{"formula": "MoPt3", "sg": "#194", "xc": "r2SCAN meta-GGA", "lattice constant a [Å]": 5.526, "lattice constant c [Å]": 4.613, "density [g/cm³]": 18.55, "mean distance to the nearest neighbour [Å]": 2.707, "mean distance from Mo to its 12 nearest neighbours [Å]": 2.772}
{"formula": "MgLaMn2Al", "sg": "F222", "xc": "GGA-PBEsol", "lattice constant a [Å]": 6.044, "lattice constant b [Å]": 6.049, "density [g/cm³]": 5.305, "mean distance to the nearest neighbour [Å]": 2.475, "mean distance from La to its 16 nearest neighbours [Å]": 3.258}
{"formula": "3R-NbS2", "case": "under biaxial strain of +1% in the (0001) plane", "xc": "r2SCAN+D3(BJ)", "lattice constant a [Å]": 3.365, "lattice constant c [Å]": 18.13, "density [g/cm³]": 4.399, "mean distance to the nearest neighbour [Å]": 2.480, "shortest distance from Nb to its first shell of neighbours [Å]": 2.479, "longest distance from Nb to its first shell of neighbours [Å]": 2.483, "lab value": "unstrained NbS2 (R3m): a = 3.34, c = 17.86 Å, density 4.54 g/cm³"}
{"formula": "Ga4CO4", "sg": "#82", "xc": "r2SCAN meta-GGA", "lattice constant a [Å]": 7.071, "lattice constant c [Å]": 4.647, "density [g/cm³]": 5.073, "mean distance to the nearest neighbour [Å]": 1.883, "shortest distance from O to its first shell of neighbours [Å]": 1.878, "longest distance from O to its first shell of neighbours [Å]": 1.920}
{"formula": "BeHgSn2As4", "sg": "I-42m", "xc": "r2SCAN meta-GGA", "lattice constant a [Å]": 5.894, "lattice constant c [Å]": 11.53, "density [g/cm³]": 6.190, "mean distance to the nearest neighbour [Å]": 2.404}
{"formula": "CoNiGe2Si2", "sg": "#166", "xc": "r2SCAN meta-GGA", "lattice constant a [Å]": 3.866, "lattice constant c [Å]": 19.11, "density [g/cm³]": 6.425, "mean distance to the nearest neighbour [Å]": 2.341}
{"formula": "BaCa2La", "sg": "#123", "xc": "GGA-PBEsol", "lattice constant a [Å]": 4.285, "lattice constant c [Å]": 9.389, "density [g/cm³]": 3.432, "mean distance to the nearest neighbour [Å]": 3.760}
{"formula": "AuS", "sg": "#12", "case": "under biaxial strain of -1.5% in the (100) plane", "xc": "HSE06+D3", "lattice constant a [Å]": 8.560, "lattice constant b [Å]": 3.448, "lattice constant c [Å]": 6.212, "density [g/cm³]": 8.497, "mean distance to the nearest neighbour [Å]": 2.305, "shortest distance from Au to its first shell of neighbours [Å]": 2.292}
{"formula": "calcite CaCO3", "sg": "R-3c", "case": "at 2.5 GPa", "xc": "r2SCAN meta-GGA", "lattice constant a [Å]": 4.997, "lattice constant c [Å]": 16.62, "density [g/cm³]": 2.774, "mean distance to the nearest neighbour [Å]": 1.499, "shortest distance from C to its first shell of neighbours [Å]": 1.289, "longest distance from C to its first shell of neighbours [Å]": 1.289, "lab value": "CaCO3 (calcite, R-3c) at ambient pressure: density 2.711 g/cm³ (298 K); CaCO3 (trigonal, R-3c) at ambient pressure: a = 4.99, c = 17.002 Å"}
{"formula": "WMoSiGe3", "sg": "#8", "case": "+0.5% [100] uniaxial strain", "xc": "r2SCAN meta-GGA", "lattice constant a [Å]": 8.781, "lattice constant b [Å]": 3.288, "lattice constant c [Å]": 6.593, "density [g/cm³]": 9.915, "mean distance to the nearest neighbour [Å]": 2.638, "shortest distance from Ge to its first shell of neighbours [Å]": 2.617}
{"formula": "Cd3S2Se", "sg": "Immm", "case": "at 1.5 GPa", "xc": "HSE06 hybrid DFT", "lattice constant a [Å]": 3.884, "lattice constant b [Å]": 5.504, "lattice constant c [Å]": 11.66, "density [g/cm³]": 6.398, "mean distance to the nearest neighbour [Å]": 2.708, "shortest distance from Cd to its first shell of neighbours [Å]": 2.688}
{"formula": "thortveitite-type Sc2Ge2O7", "xc": "r2SCAN meta-GGA", "lattice constant a [Å]": 6.573, "lattice constant b [Å]": 8.730, "lattice constant c [Å]": 4.932, "density [g/cm³]": 4.175, "mean distance to the nearest neighbour [Å]": 1.809, "β of the conventional cell [°]": 102.6}
{"formula": "H4SnNCl3", "sg": "#146", "case": "pressurized to 3 GPa", "xc": "HSE06+D3", "lattice constant a [Å]": 7.178, "lattice constant c [Å]": 10.29, "density [g/cm³]": 2.639, "mean distance to the nearest neighbour [Å]": 1.592, "shortest distance from Cl to its first shell of neighbours [Å]": 2.178, "longest distance from Cl to its first shell of neighbours [Å]": 2.178}
{"formula": "Ti2Ni3", "sg": "#12", "xc": "GGA-PBEsol", "lattice constant a [Å]": 8.149, "lattice constant b [Å]": 3.604, "lattice constant c [Å]": 5.774, "density [g/cm³]": 7.323, "mean distance to the nearest neighbour [Å]": 2.456, "β of the conventional cell [°]": 133.4}
{"formula": "rhombohedral BaTiO3", "xc": "r2SCAN meta-GGA", "lattice constant a [Å]": 5.677, "lattice constant c [Å]": 6.980, "density [g/cm³]": 5.962, "mean distance to the nearest neighbour [Å]": 2.067, "shortest distance from Ti to its first shell of neighbours [Å]": 1.888, "lab value": "a = 5.654, c = 6.954 Å (diffraction); BaTiO3 (phase not stated): density 6.017 g/cm³ (annealed commercial powder, X-ray diffraction)"}
{"formula": "BeCd2Te3", "sg": "P3m1", "xc": "r2SCAN meta-GGA", "lattice constant a [Å]": 4.413, "lattice constant c [Å]": 22.02, "density [g/cm³]": 5.515, "mean distance to the nearest neighbour [Å]": 2.644, "shortest distance from Cd to its first shell of neighbours [Å]": 2.787, "longest distance from Cd to its first shell of neighbours [Å]": 2.815}
{"formula": "ZrGe", "sg": "#63", "case": "under biaxial strain of -1.5% in the (001) plane", "xc": "r2SCAN meta-GGA", "lattice constant a [Å]": 3.772, "lattice constant b [Å]": 9.992, "lattice constant c [Å]": 3.917, "density [g/cm³]": 7.372, "mean distance to the nearest neighbour [Å]": 2.666, "shortest distance from Zr to its first shell of neighbours [Å]": 2.702}
{"formula": "Ti4CN3", "sg": "Cmmm", "xc": "r2SCAN meta-GGA", "lattice constant a [Å]": 6.019, "lattice constant b [Å]": 8.521, "lattice constant c [Å]": 3.005, "density [g/cm³]": 5.290, "mean distance to the nearest neighbour [Å]": 2.118}
{"formula": "V8Au", "sg": "#139", "case": "under biaxial strain of -2% in the (001) plane", "xc": "r2SCAN meta-GGA", "lattice constant a [Å]": 8.744, "lattice constant c [Å]": 3.156, "density [g/cm³]": 8.320, "mean distance to the nearest neighbour [Å]": 2.536, "shortest distance from V to its first shell of neighbours [Å]": 2.457, "longest distance from V to its first shell of neighbours [Å]": 3.156}
{"formula": "In2Al2N3P", "sg": "Cm", "xc": "r2SCAN meta-GGA", "lattice constant a [Å]": 12.73, "lattice constant b [Å]": 3.505, "lattice constant c [Å]": 6.040, "density [g/cm³]": 4.901, "mean distance to the nearest neighbour [Å]": 2.020, "β of the conventional cell [°]": 116.3}
{"formula": "Na2AsPS4", "sg": "P1", "xc": "r2SCAN meta-GGA", "lattice constant a [Å]": 5.602, "lattice constant b [Å]": 5.764, "lattice constant c [Å]": 6.825, "density [g/cm³]": 2.484, "mean distance to the nearest neighbour [Å]": 2.311, "shortest distance from As to its first shell of neighbours [Å]": 2.176}
{"formula": "Sr2Ca4TeSe5", "sg": "#5", "xc": "HSE06 hybrid DFT", "lattice constant a [Å]": 7.514, "lattice constant b [Å]": 13.00, "lattice constant c [Å]": 7.508, "density [g/cm³]": 4.123, "mean distance to the nearest neighbour [Å]": 3.010, "β of the conventional cell [°]": 109.6}
{"formula": "Ti3Ga", "sg": "#223", "xc": "r2SCAN meta-GGA", "lattice constant a [Å]": 5.055, "density [g/cm³]": 5.483, "mean distance to the nearest neighbour [Å]": 2.602}
{"formula": "NbCr2", "sg": "#141", "xc": "r2SCAN meta-GGA", "lattice constant a [Å]": 4.885, "lattice constant c [Å]": 6.923, "density [g/cm³]": 7.915, "mean distance to the nearest neighbour [Å]": 2.583, "mean distance from Nb to its 16 nearest neighbours [Å]": 2.898, "lab value": "NbCr2 (Fd-3m): density 7.7 g/cm³"}